Computed values

| crystal | symmetry | experiment | functional | mean atomic volume [Å³ per atom] |
|---|---|---|---|---|
| Lu2MgS4 | Fd-3m | volume 23.44 Å³/atom (diffraction) | r²SCAN+rVV10 | 23.2 |
| orthorhombic CaMgPt2P2 | No. 26 | - | r²SCAN | 18.3 |
| monoclinic Hg8Cd3RhTe8S4 | No. 8 | - | r²SCAN+rVV10 | 29.9 |
| monoclinic strontium orthogermanate (Sr2GeO4) | No. 14 | - | HSE06 | 15.0 |